Computed values

| formula | space group | system | measured | method | remark | result |
|---|---|---|---|---|---|---|
| Ca3HfZr2N6 | C2/m | (100) surface, 21.1 Å film | - | HSEsol | - | calculated electronic band gap 1.4 eV |
| Ni3AuSb8(0001) | R-3, no. 148 | 7.3 Å thick | - | r2SCAN+rVV10 | - | D(E) averaged from about 0.2 eV below to about 0.2 eV above EF 0.766 states/eV per atom |
| Zn2Cd3HgS4Se2 | P1, no. 1 | - | - | Stillinger-Weber (force field) | - | G_VRH 34.35 GPa; polycrystalline Young's modulus (Hill) 88.03 GPa; maximum zone-centre phonon frequency ω_max of the modelled cell 426.4 cm-1; energy of mixing ΔE_mix (reference states: Cd3Hg3S4Se2 and Zn3Cd3S4Se2, both in space group P1) -0.553 meV atom⁻¹; Hill-averaged Poisson ratio 0.281; speed of sound (longitudinal, polycrystalline) 4.538 km/s |
| BaIr2In9 | P6/mmm, no. 191 | substitutional Fe on the Ir site, 1 out of 4 | - | hybrid DFT (HSE06) | - | D(E) averaged from about 0.4 eV below to about 0.4 eV above EF 0.194 states/eV per atom |
| barium metaniobate | Pbam, no. 55 | substitutional Re on the Nb site, 1 out of 8 | - | DFT (r2SCAN) | - | lattice parameter a 6.106 Å; b lattice parameter 10.46 Å; c-axis length 3.898 Å; average distance from the dopant site to its 6 nearest neighbors 1.967 Å; volumetric strain based on volume per atom -0.459 % |
| U2N2Te(101) | I4/mmm, no. 139 | 7.3 Å thick | - | PBEsol+SOC | - | D(E) averaged from about 0.2 eV below to about 0.2 eV above EF 1.742 states/eV per atom; max. atomic spin moment ms 1.650 Bohr magnetons; max. abs. orbital moment on a single atom 2.533 Bohr magnetons |
| Nb3Mo2CrC4N2 | C2/m | - | - | DFT (r2SCAN) | not the ground state; doubtful: it includes the strain energy of another functional's geometry | energy of mixing ΔE_mix (reference states: Nb3Mo2CrN6 and Nb3Mo2CrC6, both in space group C2/m) -2.523 meV atom⁻¹ |
| barium calcium tungsten oxide(010) | C2/m, no. 12 | 11.8 Å thick | - | SG4 | - | electron affinity χ 2.2 eV |
| Ta4VS8 | Cm, no. 8 | - | - | AM05 | doubtful: it includes the strain energy of another functional's geometry | energy of mixing ΔE_mix (reference states: V5S8 and Ta5S8, both in space group C2/m) 7.630 meV atom⁻¹ |
| TiCo4Ni4 | I4/mmm, no. 139 | - | - | SOGGA | doubtful: it includes the strain energy of another functional's geometry | ΔEf -0.1 eV/atom |
| α-vanadia | - | substitutional Ni on the vanadium site, 1 out of 8 | - | PBEsol+DMFT | doubtful: differences from other cells or methods may come from unequal k-meshes, smearings or other settings | maximum dynamically screened moment of a d shell in the paramagnetic state 0.111 Bohr magnetons; largest unscreened (instantaneous) d-shell local moment 1.216 Bohr magnetons |
| Ag7Cu(100) | Cmmm, no. 65 | 11.7 Å thick | - | DFT (LDA) | - | workfunction 4.7 eV |
| ZrV4W | F-43m, no. 216 | neutral vanadium vacancy, vs. pure elements, 24 atoms/cell | - | PET-MAD-S 1.6 (machine-learned potential) | - | formation energy E_f 2.3 eV |
| AlSiTe | R-3m, no. 166 | - | - | r2SCAN+rVV10 | - | calculated electronic band gap 1.1 eV |
| delafossite copper(I) aluminate | R-3m, no. 166 | substitutional Co on the Cu site, 1 out of 16 | - | DFT (PBEsol) | - | substitutional energy 1.2 eV |
| LaGaBi2 | P6/mmm | - | a = 13.548, c = 4.394 Å (295 K, diffraction) | DFT (r2SCAN) | - | lattice parameter a 13.70 Å; c-axis length 4.388 Å |
| Mg3VO4 | Cmmm | - | - | hybrid DFT (HSE06) | - | calculated largest Eg near the Fermi energy 3.182 eV; calculated HOMO-LUMO gap 3.182 eV; max. atomic spin moment ms 2.355 Bohr magnetons |
| Ti4SnC2Se(11-20) | P-6m2, no. 187 | 6.4 Å thick | - | hybrid DFT (HSE06) | doubtful: it includes the strain energy of another functional's geometry | γ_surf 2.1 J m-2 |
| Zr2PtGe2(100) | P4/mbm, no. 127 | 9.8 Å thick | - | optB88-vdW | - | D(E) averaged from about 0.2 eV below to about 0.2 eV above EF 0.673 states/eV per atom |
| In5Al2PAs6 | I-4m2, no. 119 | neutral antisite In on the As sublattice (site 1 of 3), vs. pure elements, 28 atoms/cell | - | DFT (PBEsol) | - | formation energy E_f 2.5 eV |
| famatinite Cu3SbS4 | I-42m, no. 121 | substitutional Ge on the S site, 1 out of 16 | - | r2SCAN+D3(BJ) | - | D(E) averaged from about 0.4 eV below to about 0.4 eV above EF 0.292 states/eV per atom |
| Fe2CoNi3(10-10) | P-3m1, no. 164 | 8.5 Å thick | - | r2SCAN-L | - | workfunction 4.6 eV |
| Ca3Mg2Ag | C2/m, no. 12 | neutral B at an interstitial site, 36-atom host supercell | - | DFT (PBEsol) | - | D(E) averaged from about 0.4 eV below to about 0.4 eV above EF 0.732 states/eV per atom |
| Sc3Zn4Si2 | P-62m | (10-10) surface, 5.6 Å film | - | r2SCAN+D3(BJ)-ATM | - | calculated electronic band gap 0.0 eV |